{"formula": "Ge3Si2C", "sg": "Cm, monoclinic", "case": "+1.5% shear deformation between [001] and [010]", "xc": "DFT-PBEsol", "average distance from each atom to its closest neighbor [Å]": 2.119, "distance from carbon to the closest atom in its first coordination shell [Å]": 1.886, "first-shell C bond distance (max.) [Å]": 2.115}
{"formula": "RuTiCN", "sg": "P3m1", "xc": "DFT-r2SCAN", "V/N [A^3/atom]": 10.0}
{"formula": "GeSSe", "sg": "P3m1", "case": "-0.8% biaxial strain in the (0001) plane", "xc": "PBE+D3(BJ)", "unit-cell parameter a [Å]": 3.477, "cell length c [Å]": 5.871, "D_calc [g/cm³]": 4.961, "average distance from each atom to its closest neighbor [Å]": 2.471, "distance from selenium to the closest atom in its first coordination shell [Å]": 2.529, "first-shell Se bond distance (max.) [Å]": 2.529, "experiment": "unstrained GeSSe (α): density = 4 g/cm³"}
{"formula": "germanium monosulfide (GeS)", "case": "2D sheet, both in-plane lattice constants changed by +2.4%", "xc": "DFT-PBE", "valence band maximum below the vacuum level [eV]": 5.19}
{"formula": "Fe2Co3Ag3", "sg": "P4mm", "case": "+0.75% uniaxial strain along [001]", "xc": "r²SCAN+rVV10", "electronic density of states near the Fermi level (within about 0.2 eV) [states/eV per atom]": 0.634, "maximum spin magnetic moment on a single atom [μ_B]": 3.130}
{"formula": "gallium phosphide (GaP)", "case": "+4.5% shear deformation between [110] and [001]", "xc": "PET-MAD-S 1.6 (machine-learned potential)", "elastic strain energy [meV/atom]": 8.172, "shear stress τ [GPa]": 2.900}
{"formula": "MoW2NbS8", "sg": "P3m1, trigonal", "xc": "GFN1-xTB (tight binding)", "lowest zone-center optical phonon frequency (negative if imaginary) [cm-1]": 10.65}
{"formula": "ZnMn2Sr2Sb3", "sg": "I4mm, tetragonal", "xc": "SevenNet-0 (machine-learned potential)", "lowest zone-center optical phonon frequency (negative if imaginary) [cm-1]": -33.03}
{"formula": "cubic cesium lead bromide", "xc": "MACE-MPA-0 (machine-learned potential)", "V/N [A^3/atom]": 43.5, "experiment": "volume = 40.45 Å³/atom (diffraction)"}
{"formula": "YAP (yttrium orthoaluminate)", "xc": "DFT-PBEsol", "direction-averaged hole mass mh (harmonic mean) [m_0]": 0.985}
{"formula": "Ni3FeGe2O8", "sg": "P21/c, monoclinic", "xc": "DFT-r2SCAN", "total magnetic moment per atom [μB per atom]": 0.00}
{"formula": "Sr4Co6O13", "sg": "Fmm2", "xc": "PBE+U", "unit-cell parameter a [Å]": 13.06, "lattice constant b [Å]": 13.10, "cell length c [Å]": 9.278}
{"formula": "CdK2F2Br2", "sg": "P4/mmm, tetragonal", "case": "in the unit cell of K2CdF2I2", "xc": "r²SCAN+D3(BJ)", "average distance from each atom to its closest neighbor [Å]": 2.600, "mean distance between the Br site and its first-shell neighbors [Å]": 2.663}
{"formula": "OsNbLi2O6", "sg": "R3, rhombohedral", "case": "ε_biax = -2.4% in the (0001) plane", "xc": "DFT (LDA)", "unit-cell parameter a [Å]": 4.945, "cell length c [Å]": 13.77, "D_calc [g/cm³]": 6.716, "average distance from each atom to its closest neighbor [Å]": 1.920, "distance from lithium to the closest atom in its first coordination shell [Å]": 1.948, "first-shell Li bond distance (max.) [Å]": 1.948}
{"formula": "3R-gallium selenide", "xc": "PBE+D3(BJ)", "unit-cell parameter a [Å]": 3.780, "cell length c [Å]": 23.80, "D_calc [g/cm³]": 5.032, "average distance from each atom to its closest neighbor [Å]": 2.467, "closest interatomic contact involving gallium [Å]": 2.451, "experiment": "a = 3.755, c = 23.92 Å (3-layer polytype); GaSe (hexagonal): density = 5.03 g/cm³ (300 K)"}
{"formula": "TiIn3O6", "sg": "R3", "case": "+3.6% uniaxial strain along [11-20]", "xc": "DFT-PBEsol", "total magnetic moment per atom [μB per atom]": 0.04}
{"formula": "ZnCd2Se3", "sg": "I-4m2, tetragonal", "case": "ε_biax = +3% in the (001) plane", "xc": "DFT-PBE", "CBM effective mass [m_0]": 0.06}
{"formula": "Zn2Hg2CdTe5", "sg": "Imm2, orthorhombic", "case": "ε_[100] = +2.25%, uniaxial", "xc": "DFT-PBEsol", "remark": "doubtful: the gap is so narrow that the bands may be crossed or inverted", "calculated band gap [eV]": 0.06}
{"formula": "AlIn2NAs2", "sg": "P3m1, trigonal", "xc": "PET-MAD-S 1.6 (machine-learned potential)", "heat of formation [eV per atom]": -0.32}
{"formula": "Al2MgS2Se2", "sg": "C2, monoclinic", "xc": "DFT-PBEsol", "D_calc [g/cm³]": 3.058, "average distance from each atom to its closest neighbor [Å]": 2.331, "unit-cell parameter a [Å]": 7.861, "lattice constant b [Å]": 10.33, "cell length c [Å]": 5.557, "β angle of the conventional unit cell [°]": 133.7}
{"formula": "zirconium silicon telluride (ZrSiTe)", "sg": "P4/nmm, tetragonal", "xc": "PBE+D3(BJ)", "lowest zone-center optical phonon frequency (negative if imaginary) [cm-1]": 87.07}
{"formula": "IrRhO4", "sg": "Pmn21, orthorhombic", "case": "ε_[100] = +1.5%, uniaxial", "xc": "DFT-PBE", "electronic density of states near the Fermi level (within about 0.4 eV) [states/eV per atom]": 0.508}
{"formula": "In3NAsSb", "sg": "P3m1", "case": "+0.8% biaxial strain in the (0001) plane", "xc": "PET-MAD-S 1.6 (machine-learned potential)", "V/N [A^3/atom]": 25.8}
{"formula": "Zn3As2", "sg": "P42/nmc", "case": "on the lattice of Zn3P2", "xc": "DFT-PBE", "lowest zone-center optical phonon frequency (negative if imaginary) [cm-1]": -46.41}
{"formula": "ZrSeTe", "sg": "P3m1, trigonal", "xc": "PBE+D3(BJ)", "heat of formation [eV per atom]": -1.11}
{"formula": "TiSiO4", "sg": "P2", "xc": "MACE-MPA-0 (machine-learned potential)", "VRH shear modulus G [GPa]": 20.27, "VRH-averaged elastic modulus E [GPa]": 45.55}
{"formula": "Al2Ni4NbTi", "sg": "R-3m, rhombohedral", "xc": "DFT-PBE", "calculated band gap [eV]": 0.00}
{"formula": "MoWO6", "sg": "Pmm2, orthorhombic", "xc": "PET-OMat-S (machine-learned potential)", "V/N [A^3/atom]": 14.3}
{"formula": "Mn4HoSrO7", "sg": "Cmc21, orthorhombic", "xc": "PBE+U", "V/N [A^3/atom]": 15.0}
{"formula": "KNbO3", "sg": "P4mm", "case": "-2.4% biaxial strain in the (001) plane, other dimensions held", "xc": "HSE06@PBE", "calculated band gap [eV]": 3.63}
{"formula": "YZn4Al8", "sg": "I4/mmm", "xc": "DFT-PBE", "heat of formation [eV per atom]": -0.09}
{"formula": "Sn4Ag3", "sg": "Amm2, orthorhombic", "xc": "DFT-r2SCAN", "V/N [A^3/atom]": 23.0}